Calculated properties

With r2SCAN meta-GGA, we obtain for BaO<sub>9</sub>Te<sub>4</sub> (space group #15) a mean atomic volume of 17.1 Å³/atom. Experiment gives it a volume of 16.88 Å³/atom (293 K, diffraction).
Calculations on alpha-zirconium monosilicide (space group #62) with B3LYP yield a mean atomic volume of 18.1 Å³/atom. Experimentally, ZrSi (Pnma) has a volume of 17.41 Å³/atom (diffraction).
With vdW-DF-cx, we obtain for burnt lime (CaO) a mean atomic volume of 13.6 Å³/atom. When it is measured, the volume is 13.92 Å³/atom (300 K, diffraction).
Calculations on UAl3 (space group Pm-3m) with DFT (PBEsol) yield a mean atomic volume of 18.8 Å³/atom. As measured, it has a volume of 19.23 Å³/atom (diffraction).